{"compound": "monoclinic Cu2ZnSnSe3S", "space_group": "#8", "system": "lattice parameters set to Cu2CdSnSe3S values", "method": "PBEsol", "remark": "without LO-TO splitting", "highest phonon wavenumber at q = 0 (without LO–TO splitting) [1/cm]": 277}
{"compound": "orthorhombic In5GaAs4Sb2", "space_group": "#21", "method": "MACE-MPA-0+D3(BJ) (machine-learned potential)", "V/N [Å^3/atom]": 29.7}
{"compound": "LaNdRh4Pt6", "space_group": "Immm", "method": "PBEsol+U", "remark": "doubtful: it includes the strain energy of another functional's geometry", "energy of mixing ΔE_mix (reference states: LaRh2Pt3 and NdRh2Pt3, both in space group Cmmm) [meV atom⁻¹]": 48.39}
{"compound": "rhombohedral BaRhCu2", "space_group": "#160", "method": "PBEsol", "ΔHf [eV atom⁻¹]": -0.06}
{"compound": "orthorhombic Bi4O4TeSe", "space_group": "#65", "method": "rMS-RPBEl", "V/N [Å^3/atom]": 19.8}
{"compound": "tetragonal ZrMoN", "space_group": "#129", "method": "r2SCAN", "remark": "without LO-TO splitting", "highest phonon wavenumber at q = 0 (without LO–TO splitting) [1/cm]": 554}
{"compound": "orthorhombic Sr2Ru4Si2AsP", "space_group": "#38", "system": "-3% axial strain in the [010] direction", "method": "HSE06", "V/N [Å^3/atom]": 17.9}
{"compound": "cubic Sr4Zr3PbO12", "space_group": "#229", "method": "r2SCANh", "V/N [Å^3/atom]": 14.3}
{"compound": "LiLaTe2", "space_group": "R-3m", "method": "r2SCAN", "density [g/cm³]": 5.184, "mean nearest-neighbor separation [Å]": 3.158, "cell parameter a [Å]": 4.567, "c lattice constant [Å]": 21.33, "mean bond length between the La site and its 6 nearest neighbours [Å]": 3.227}
{"compound": "L12 HfIr3", "method": "PET-MAD-S 1.6 (machine-learned potential)", "V/N [Å^3/atom]": 15.4, "experiment": "volume 15.23 Å³/atom (diffraction)"}
{"compound": "orthorhombic CdBeSeTe", "space_group": "#25", "method": "revPBE0", "calculated energy band gap [eV]": 2.59}
{"compound": "trigonal ordered PdTe0.25Se1.75", "space_group": "#156", "method": "PBEsol", "V/N [Å^3/atom]": 19.8}
{"compound": "rhombohedral Pb3HgSe3Te", "space_group": "#160", "method": "MACE-MPA-0 (machine-learned potential)", "lowest zone-center optical phonon frequency (negative if imaginary) [1/cm]": 21.52}
{"compound": "MoPt2-type VPt2", "system": "-1% biaxial strain parallel to (001)", "method": "PET-MAD-S 1.6 (machine-learned potential)", "lowest zone-center optical phonon frequency (negative if imaginary) [1/cm]": 100.8}
{"compound": "Sr2BiSbO6", "space_group": "R-3", "method": "r2SCAN", "density [g/cm³]": 6.754, "mean nearest-neighbor separation [Å]": 2.131, "cell parameter a [Å]": 6.005, "c lattice constant [Å]": 14.22, "average nearest-neighbor distance around Sr (CN = 6) [Å]": 2.650}
{"compound": "SnPAsO6", "space_group": "P312", "system": "on the lattice of SnVAsO6", "method": "SOGGA", "calculated energy band gap [eV]": 0.00}
{"compound": "Sr2BiH2", "space_group": "I4/mmm", "system": "on the lattice of Sr2BiF2", "method": "HSE06", "lowest zone-center optical phonon frequency (negative if imaginary) [1/cm]": 71.39}
{"compound": "MgSeO4", "space_group": "I-4", "method": "r2SCAN", "lowest zone-center optical phonon frequency (negative if imaginary) [1/cm]": 99.79, "direction-averaged optical dielectric constant": 2.111, "direction-averaged n(0)": 1.453, "birefringence (ne − no)": 0.004}
{"compound": "rhombohedral InAl4Sb3As2", "space_group": "#160", "method": "mTASK", "electron effective mass [m₀]": 0.16}
{"compound": "rhombohedral BiAlO3", "space_group": "R3c", "system": "+6.75% shear strain between [1-100] and [11-20]", "method": "r2SCAN", "lowest zone-center optical phonon frequency (negative if imaginary) [1/cm]": 69.96, "direction-averaged optical dielectric constant": 5.458, "direction-averaged n(0)": 2.336}
{"compound": "tetragonal Cu2HgSiSe4", "space_group": "#121", "system": "-1.5% biaxial strain parallel to (001)", "method": "OFR2", "calculated energy band gap [eV]": 0.15}
{"compound": "rhombohedral YCd2BiO6", "space_group": "#146", "method": "GW (G0W0@HSE06)", "calculated direct band gap [eV]": 3.212}
{"compound": "tetragonal BeZn3Te4", "space_group": "#121", "system": "+2% equibiaxial strain in (001), other strain components zero", "method": "r2SCAN", "strain energy [meV atom⁻¹]": 7.547, "average in-plane stress (tensile positive) [GPa]": 2.142}
{"compound": "D022 VPt3", "space_group": "#139", "method": "MEAM (force field)", "lowest zone-center optical phonon frequency (negative if imaginary) [1/cm]": 126.6}